r²SCAN run on intermetallic Sc₂Zn₄AlGa₃ (space group C222), constrained to the Y₂Zn₄AlGa₃ lattice finished: lowest ω_opt(Γ) (< 0 if imaginary) = 29.44 cm-1
r²SCAN run on indium gallium arsenide (In₄GaAs₅) (space group I4̄) finished: theoretical electronic band gap = 0.21 eV [experiment: In0.8Ga0.2As (alloy, zinc blende, F-43m): band gap 0.51 eV (film, 300 K, photoluminescence)]
LDA run on intermetallic SrZnAg (space group P6̄m2) finished: enthalpy of formation = -0.26 eV per atom
HSE06 run on Y₆P₃TeSe₂ (space group C2/m) finished: average volume per atom = 24.1 Å^3/atom
GGA-PBEsol run on lithium rhodium selenide (LiRhSe₂) (space group R3m) finished: directional harmonic mean hole mass ⟨1/m_h*⟩⁻¹ = 1.543 m₀, isotropic shear modulus μ (Hill approximation) = 13.19 GPa, VRH Young's modulus = 36.85 GPa, elastic modulus C11 = 116.9 GPa, elastic modulus C12 = 42.13 GPa
GGA-PBEsol run on barium silver antimonide (BaAgSb) (space group P6̄m2) finished: elastic Debye temperature θ_D = 213.2 K
RPA@r2SCAN run on Mo5WH6 (space group P-62m) finished: excess enthalpy over a mechanical mixture of P63/mmc WH and P63/mmc MoH = 9.594 meV atom⁻¹
HSE06 run on intermetallic Mg₄IrCu₃ (space group P4/mmm) finished: theoretical electronic band gap = 0.00 eV
GGA-PBEsol run on CsNS3 (space group R3m) finished: lowest ω_opt(Γ) (< 0 if imaginary) = 67.19 cm-1
HSE06 run on intermetallic Sr₃ZnIn₂ (space group P4/mmm), constrained to the Sr₃MgIn₂ lattice finished: N(E) within ~0.2 eV of E_F = 0.518 states/eV per atom
r²SCAN run on LaZn2P2 (space group I4/mmm) finished: N(E) within ~0.2 eV of E_F = 0.278 states/eV per atom, directionally averaged bare plasma frequency = 3.266 eV, free-carrier plasma energy in the ab plane = 3.248 eV, ω_p ∥ c = 3.301 eV, direction-averaged ρλ = 25.43 10⁻¹⁶ Ω m², basal-plane ρλ = 25.80 10⁻¹⁶ Ω m²
LDA run on zirconium tungsten carbide (Zr₅WC₃) (space group P3m1) (remark: doubtful: it includes the strain energy of another functional's geometry) finished: enthalpy of formation = -0.53 eV per atom
HSE06 run on lutetium chromium gold carbide (Lu₂CrAuC) (space group P4/mmm), external pressure of 4 GPa (remark: doubtful: differences from other cells or methods may come from unequal k-meshes, smearings or other settings) finished: highest spin magnetic moment among all atomic sites = 2.643 μ_B
AM05 run on Sr2Mg4Pt2SnPb (space group Amm2) finished: N(E) within ~0.4 eV of E_F = 0.546 states/eV per atom
GGA-PBEsol run on lithium iridium selenide (LiIrSe₂) (space group P3̄m1) finished: elastic modulus C33 = 67.83 GPa, elastic modulus C44 = 33.46 GPa, Poisson's ratio (Voigt–Reuss–Hill average) = 0.248, polycrystalline longitudinal sound velocity = 3.816 km/s, transverse wave speed c_T in a polycrystalline solid = 2.209 km/s, elastic Debye temperature θ_D = 280.0 K
HISS run on intermetallic Pt₂Au (space group I4/mmm) finished: N(E) within ~0.2 eV of E_F = 0.740 states/eV per atom, avg. Fermi velocity v_F = 5.666 10⁵ m/s